Simulation summary

rhombohedral Al4 Ga1 P5 in R3m, (112̄0) face, 7.7 Å film by HSE03 => calculated smallest direct gap 2.097 eV
trigonal Al2 B1 In1 P4 in P3m1 by GGA-PBEsol (remark: doubtful: the gap is so narrow that the bands may be crossed or inverted) => calculated smallest direct gap 0.073 eV
trigonal Ga1 In1 S2 in P3m1, 2D form, 3 layers by HSE06@PBE => calculated smallest direct gap 2.089 eV
monoclinic Br1 Cl5 K6 in P2/m, (110) face, 7.9 Å film by HSE => calculated smallest direct gap 4.524 eV
rhombohedral Al1 N2 Sc1 in R3m, (112̄0) face, 9.7 Å film by HSEsol => calculated smallest direct gap 3.155 eV
trigonal Ca2 Cl1 Sb1 in P3m1, (112̄0) face, 9.2 Å film by HSE06@PBE => calculated smallest direct gap 1.906 eV
tetragonal Ge3 Si2 Sn1 in I4̄m2, (100) face, 6.1 Å film, hydrogen-capped by HSE06@PBE => calculated smallest direct gap 1.683 eV
chalcopyrite copper gallium selenide, (110) face, 17.7 Å film by HSE => calculated smallest direct gap 1.811 eV; vs measured: bulk CuGaSe2 (chalcopyrite, I-42d): band gap 1.7 eV (298 K)
trigonal Cd1 Mg1 O3 Zn1 in P3m1, (112̄0) face, 6.6 Å film by GGA-PBEsol => calculated smallest direct gap 1.445 eV
trigonal Bi2 Ca1 Mg2 in P3̄m1 by HSE06@PBE => calculated smallest direct gap 1.158 eV
rhombohedral Ge1 Se1 Sn1 Te1 in R3m by GGA-PBEsol => calculated smallest direct gap 0.236 eV
tetragonal hafnia by LAK => calculated smallest direct gap 5.408 eV; vs measured: HfO2 (monoclinic, P21/c): smallest direct gap 5.61 eV (powder, 300 K, diffuse reflectance)
rhombohedral tungsten disulphide by HSE06@PBE => calculated smallest direct gap 2.454 eV; vs measured: smallest direct gap 2.06 eV (3R, 77 K, A exciton transition energy, exciton binding not added)
monoclinic Al1 Ga3 N4 in Cm by HSE06@PBE => calculated smallest direct gap 3.735 eV; vs measured: Al1 Ga3 N4 (alloy, P63mc): band gap 3.95 eV (film, 106 nm, 300 K, spectroscopic ellipsometry)
trigonal Ge1 Si2 in P3m1, (112̄0) face, 7.8 Å film, hydrogen-capped by HSE => calculated smallest direct gap 1.846 eV
TiMoN2O2 in C2/m, (001) surface, 6.3 Å film by GGA-PBEsol => calculated smallest direct gap 1.653 eV
rhombohedral Cd1 S2 Zn1 in R3m, (112̄0) face, 4.0 Å film by PBE0@PBE => calculated smallest direct gap 4.145 eV
orthorhombic iron(II) disulfide by GGA-PBEsol => calculated smallest direct gap 1.113 eV
orthorhombic TiSiO₄ (titanium orthosilicate) in Imm2, (110) face, 14.6 Å film by HSE => calculated smallest direct gap 1.962 eV
tetragonal Bi₂O₂S (bismuth oxysulfide) in I4/mmm by GGA-PBE => calculated smallest direct gap 1.591 eV
hexagonal InGaO₃ in P6₃/mmc, (101̄0) face, 11.5 Å film by GGA-PBE => calculated smallest direct gap 1.190 eV; vs measured: bulk InGaO3 (β-Ga2O3 type, C2/m): band gap 3.3 eV (approximate)
monoclinic Hf1 S4 Ti1 in P2/m by r2SCAN+D3(BJ) => calculated smallest direct gap 0.716 eV
Cs2MgCdBr6 in P-3m1, (10-10) surface, 13.1 Å film by DFT-LDA => calculated smallest direct gap 3.204 eV
monoclinic Ge1 N4 Sn2 in P2₁/m by HSE => calculated smallest direct gap 1.891 eV
cubic BaCl2 in Fm-3m, (111) surface, 4.3 Å film by GGA-PBE => calculated smallest direct gap 5.131 eV
trigonal Cl1 I2 Na3 in P3̄m1 by rVV10 => calculated smallest direct gap 2.963 eV
trigonal Cd2 Te3 Zn1 in P3m1, (112̄0) face, 6.8 Å film by AM05 => calculated smallest direct gap 1.714 eV
ZnTe in F-43m, (110) surface, 6.6 Å film by HSEsol => calculated smallest direct gap 2.568 eV; vs measured: bulk ZnTe (zinc blende, F-43m): band gap 2.25 eV
As2S3 in P-1, sheet, 2 layers by PBE+D3(BJ) => calculated smallest direct gap 2.028 eV; vs measured: bulk As2S3 (phase not stated): smallest direct gap 2.9 eV (single crystal, 10 K, strong direct-transition edge, optical absorption)
monoclinic Mo1 Te4 W1 in C2/m, 2D form, 1 layer by r2SCAN+rVV10 => calculated smallest direct gap 1.172 eV
TaNbO5 in P21/m, (010) surface, 7.7 Å film by GGA-PBEsol => calculated smallest direct gap 2.913 eV
Al3NPAs in P3m1, (11-20) surface, 3.7 Å film by HSEsol => calculated smallest direct gap 2.433 eV